DFT results

compound & space group & case & measured & theory & volume [Å³/atom] \\
\hline
Ge3 Nb2 Ti2 & R$\bar{3}$m, no. 166 & - & - & OFR2 & 17.7 \\
C$_{4}$H$_{10}$N$_{2}$O$_{4}$ & P2$_{1}$2$_{1}$2$_{1}$, no. 19 & - & volume 8.11 Å³/atom (diffraction) & rVV10 & 7.9 \\
Ag1 Al1 Co1 Cu1 & Pmmm, no. 47 & - & - & OFR2 & 12.8 \\
Co1 Pd3 & P6$_{3}$/mmc, no. 194 & -0.75% biaxial strain in the (0001) plane & - & MACE-MPA-0 (machine-learned potential) & 14.4 \\
KBiTi2O6 & R3 & - & - & DFT (PBEsol) & 12.2 \\
V2MoTe6 & C2/m & +1.5% uniaxial strain along [100] & - & r²SCAN+D3(BJ) & 25.2 \\
C4Br4S3 & P-1 & +1.5% biaxial strain in the (010) plane & - & rVV10 & 22.7 \\
Pb6 S7 Se2 Te1 Zn4 & Pm, no. 6 & - & - & DFT (PBEsol) & 25.0 \\